First-principles data

## Ca4LaO(BO3)3 (Cm)
r2SCAN meta-GGA results
atomic volume: 13 Å^3/atom
measured: volume = 13.01 Å³/atom (diffraction)